r2SCAN run on Al8Mo3Ti (Pm, #6) finished: mean radius of the first coordination shell around the aluminum site = 2.751 Å
LDA run on calcium acetylide (I4/mmm, #139), biaxially strained by +4.5% in the (001) plane finished: calculated direct band gap = 2.447 eV
HSE06 run on Al2AsGa3P4 (R3m, #160) finished: calculated band gap = 1.9 eV
SevenNet-0 (machine-learned potential) run on Pd10S7Se (P1, #1) finished: atomic volume = 17 Å³/atom
PET-MAD-S 1.6 (machine-learned potential) run on AgAlCuPt (Pmmm, #47), biaxially strained by -1.6% in the (001) plane finished: atomic volume = 14 Å³/atom
PBEsol run on CaCr7O12 (Im-3, #204) finished: density of states N(E) averaged over approximately EF ± 0.4 eV = 0.481 states/eV per atom, spin polarisation near the Fermi level = 99.83 %, maximum local spin moment = 3.018 μ_B
LDA run on S3SeVW (P3m1, #156), under an applied pressure of 4 GPa finished: density of states N(E) averaged over approximately EF ± 0.4 eV = 0.428 states/eV per atom, spin polarisation near the Fermi level = -2.27 %, maximum local spin moment = 0.273 μ_B
LDA run on AuOs2Y3 (P4/mmm, #123) finished: calculated band gap = 0.0 eV
HSE06 run on AlMn4W (F-43m, #216) (remark: doubtful) finished: atomic volume = 16 Å³/atom
r2SCAN run on Ga5Ni2RhRu2 (R-3m, #166), cell parameters taken from Ru2RhNi2Al5 finished: mean NN distance = 2.494 Å, mean radius of the first coordination shell around the gallium site = 2.695 Å
v2-sregTM run on mercuric selenide (Pnma, #62) finished: directionally averaged hole effective mass (harmonic mean) = 0.706 m₀; vs measured: HgSe (zinc blende, F-43m): hole mass 0.78 m_e (single value)
PBEsol run on AlAs4In6P3 (R3m, #160) finished: calculated band gap = 0.0 eV
GW (G0W0 from r2SCAN) run on Al3GaP4 (Pmm2, #25), biaxially strained by +1.5% in the (100) plane finished: calculated band gap = 2.4 eV
OFR2 run on full-Heusler AlCo2Mn finished: formation energy per atom = -0.4 eV/atom; vs measured: AlCo2Mn (alloy, Pm-3m): formation enthalpy -0.2861 eV/atom (298 K, high-temperature direct synthesis calorimetry)
HSE06 run on Cd2MoZn4 (I4/mmm, #139) finished: calculated band gap = 0.0 eV
HSE06 run on SnTi3 (Pm-3m, #221), biaxially strained by +2.4% in the (110) plane finished: density of states N(E) averaged over approximately EF ± 0.2 eV = 0.852 states/eV per atom, average electron speed at the Fermi level = 2.304 10⁵ m/s, total energy per atom referenced to zero strain = 16.22 meV per atom, mean biaxial stress (tension positive) = 5.749 GPa